{"formula": "MAX-phase Ti2AlN", "xc": "PET-MAD-S 1.6 (machine-learned potential)", "volume [Å³ per atom]": 13}
{"formula": "YAuSTe", "sg": "R-3m", "xc": "HSE06", "volume [Å³ per atom]": 25}
{"formula": "SrAuAs", "sg": "P-6m2", "xc": "PET-MAD-S 1.6 (machine-learned potential)", "volume [Å³ per atom]": 25}
{"formula": "Pt2AuHg3", "sg": "P4/mmm", "case": "at 3 GPa", "xc": "HISS", "volume [Å³ per atom]": 18}
{"formula": "LiNi2P2", "sg": "I4/mmm", "xc": "r2SCAN", "volume [Å³ per atom]": 13, "experimental value": "volume 13.04 Å³/atom (diffraction)"}
{"formula": "tetragonal rutile VO2", "xc": "GAM", "volume [Å³ per atom]": 10, "experimental value": "volume 9.77 Å³/atom (diffraction)"}
{"formula": "Sc2HfInC", "sg": "P4/mmm", "xc": "MACE-MPA-0 (machine-learned potential)", "volume [Å³ per atom]": 19}
{"formula": "YCd2SbO6", "sg": "R3", "xc": "MACE-MPA-0 (machine-learned potential)", "volume [Å³ per atom]": 14}
{"formula": "TaNbSi", "sg": "Fmmm", "xc": "HSE06", "volume [Å³ per atom]": 16}
{"formula": "TiAuInGa", "sg": "Pmmm", "xc": "HSE06", "volume [Å³ per atom]": 18}
{"formula": "Ag2PbSnCl6", "sg": "R3", "xc": "PBEsol", "volume [Å³ per atom]": 27}
{"formula": "Al3N2P", "sg": "Imm2", "case": "+0.8% biaxial strain in the (001) plane", "xc": "r2SCAN", "volume [Å³ per atom]": 13}
{"formula": "Cs4BaSr3As2Sb2", "sg": "Fmm2", "xc": "r2SCAN", "volume [Å³ per atom]": 46}
{"formula": "Ca2CrO4", "sg": "I4/mmm", "xc": "SevenNet-l3i5 (machine-learned potential)", "volume [Å³ per atom]": 12}
{"formula": "Ta5Nb3Pt2", "sg": "Amm2", "xc": "r²SCAN+D3(BJ)", "volume [Å³ per atom]": 17}
{"formula": "CuAl3N2S2", "sg": "P-4m2", "xc": "LAK", "volume [Å³ per atom]": 14}